DFT (LDA) gives cubic cesium lead chloride a modulus of rigidity (Hill average) of 11.31 GPa, an aggregate Young's modulus Y (VRH) of 30.24 GPa, an elastic stiffness coefficient c11 of 74.77 GPa, an elastic stiffness coefficient c12 of 8.76 GPa, an elastic stiffness coefficient c44 of 4.43 GPa and a polycrystalline Poisson's ratio ν (Hill average) of 0.336. In experiments on CsPbCl3 (Pm-3m), the shear modulus is 5.67 GPa (cubic perovskite, single crystal, 323 K, isotropic Hill average from single-crystal elastic constants, ultrasonic pulse), the C44 is 5.04 GPa (by ultrasound) and the Poisson's ratio is 0.373 (cubic perovskite, 323 K, Hill average of single-crystal constants, pulse ultrasonic elastic constants).
rVV10 predicts that 1T-tin diselenide has a modulus of rigidity (Hill average) of 16.53 GPa, an aggregate Young's modulus Y (VRH) of 42.82 GPa, a polycrystalline Poisson's ratio ν (Hill average) of 0.295, a longitudinal sound speed in the polycrystalline material of 3.167 km s⁻¹, an isotropic aggregate VS of 1.708 km s⁻¹ and a θD^el of 189.2 K. When it is measured, the Debye temperature is 180 K (1T, CdI2-type, powder, calorimetric, low-temperature heat capacity).